[r²SCAN] SrPbSSe [R3m, #160]: elastic modulus C13 = 37.83 GPa, elastic modulus C33 = 79.99 GPa, elastic modulus C44 = 41.11 GPa, Poisson's ratio ν_H in the Hill approximation = 0.257, isotropic aggregate V_P = 3.940 km s⁻¹, polycrystalline transverse sound velocity = 2.253 km s⁻¹
[HSE] matlockite-type GdOCl, +3% strain along the [001] axis, no transverse cell relaxation: maximum local spin moment = 6.848 μB
[r²SCAN] antiperovskite Sc3InN [Pm-3m], at 3 GPa: N(E) within ~0.2 eV of E_F = 0.464 states/eV per atom
[HSE] AuBiTe [C2/c, #15]: volume per atom = 30 Å³/atom
[GGA-PBEsol] Fe5Co2Pt2Ni [P4mm], +2.4% biaxial strain in the (100) plane: N(E) within ~0.2 eV of E_F = 0.848 states/eV per atom, spin polarization near the Fermi level = -57.93 %, maximum local spin moment = 2.891 μB, strain energy = 15.52 meV atom⁻¹, direction-averaged in-plane stress σ_ip (positive for tension) = 8.540 GPa
[GGA-PBEsol] SrCrF6 [Fm-3m, #225]: volume per atom = 19 Å³/atom; vs measured: SrCrF6 (R-3m): volume 12.52 Å³/atom (diffraction)
[LDA] PtNi2In [I-4m2]: calculated E_g = 0.0 eV
[GGA-PBEsol] Ta2Nb2CN3 [Cm]: N(E) within ~0.2 eV of E_F = 0.315 states/eV per atom
[GGA-PBEsol] Sr4MgTe5 [I4/mmm, #139]: hole effective mass (harmonic mean over directions) = 0.344 m0
[TM] Au3AgSn3 [Cm, #8], -0.5% (100) biaxial strain: N(E) within ~0.2 eV of E_F = 0.357 states/eV per atom, direction-averaged in-plane stress σ_ip (positive for tension) = -0.473 GPa
[r²SCAN] Ti3Ga7 [C2/m]: N(E) within ~0.2 eV of E_F = 0.414 states/eV per atom
[LDA] HgAl2Te4 [P-42m, #111]: formation energy from the elements = -0.3 eV per atom
[MACE-MPA-0 (machine-learned potential)] SrCaPd2O6 [Amm2], -2.4% uniaxial strain along [010]: strain energy = 4.693 meV atom⁻¹, stress along the uniaxial loading direction (positive for tension) = -5.156 GPa
[MACE-MPA-0 (machine-learned potential)] Hg4SnSe5 [R-3m]: formation energy from the elements = -0.2 eV per atom
[r²SCAN] InMoIr2 [P4/mmm, #123]: N(E) within ~0.2 eV of E_F = 0.469 states/eV per atom, mean Fermi velocity ⟨v_F⟩ = 6.533 10⁵ m/s
[r2SCAN+SOC] MgY2 [I4/mmm], +1.5% biaxial strain in the (100) plane: volume per atom = 30 Å³/atom
[LDA] Mn3CdGe2 [P6/mmm, #191]: magnetic moment = 0.9 μ_B/atom
[r²SCAN] YCo2Sb2 [I4/mmm, #139]: N(E) within ~0.2 eV of E_F = 0.366 states/eV per atom, spin polarization near the Fermi level = -4.99 %, shear modulus (VRH average) = 41.77 GPa, Hill-averaged Young's modulus = 111.0 GPa, elastic modulus C11 = 156.3 GPa, elastic modulus C12 = 76.59 GPa
[SCAN] IrSn [R-3m, #166] (remark: doubtful: it includes the strain energy of another functional's geometry): relative energy E_rel (reference: Cmcm structure) = 428.4 meV atom⁻¹
[r²SCAN] Zr2PtSi2 [Immm, #71]: volume per atom = 17 Å³/atom
[CAM-B3LYP] Sr2ZrO2Se2 [I4/mmm]: calculated E_g (direct) = 5.608 eV, median optical excitation energy = 10.26 eV
[HSE] HgAs2 [Pna2_1, #33]: volume per atom = 27 Å³/atom
[rVV10] C30H20OS [P-1, #2]: conduction-band effective mass = 2.37 m0
[GGA-PBEsol] Zr5In2Sn [I4/mmm, #139], at the lattice parameters of Ti5In2Sn: N(E) within ~0.2 eV of E_F = 0.751 states/eV per atom
[WC] RuAl2 [I4/mmm, #139], +2% [110] uniaxial strain: 589 nm reflectivity = 44.70 %, refractive index at 589 nm = 4.858, k (589 nm) = 0.905, refractive index at 193 nm = 2.120, k (193 nm) = 2.964
[GGA-PBEsol] NbNiSi [Pnma, #62]: formation energy from the elements = -0.8 eV per atom
[HSE] Tl3Na6SbAs2O12 [I222]: formation energy from the elements = -1.5 eV per atom
[HISS] C8H12 [C2/c, #15], at a pressure of 4 GPa: calculated E_g (direct) = 7.997 eV, hole effective mass (harmonic mean over directions) = 3.867 m0
[PET-MAD-S 1.6 (machine-learned potential)] Li4SiGeS6 [Cm, #8], +1.5% (001) biaxial strain: volume per atom = 20 Å³/atom
[LDA] beta-MoB2: calculated E_g = 0.0 eV; vs measured: MoB2 (phase not stated): band gap 0 eV (a metal, no gap)
[PET-OMat-S (machine-learned potential)] Pd5Mn2Sb [I4/mmm, #139] (remark: not the ground state): formation energy from the elements = -0.3 eV per atom
[r²SCAN] Co3CuAl4 [P2/m, #10], +3.6% [001] uniaxial strain: distance from Co to its farthest first-shell neighbor = 2.946 Å, average Poisson strain = -0.689 %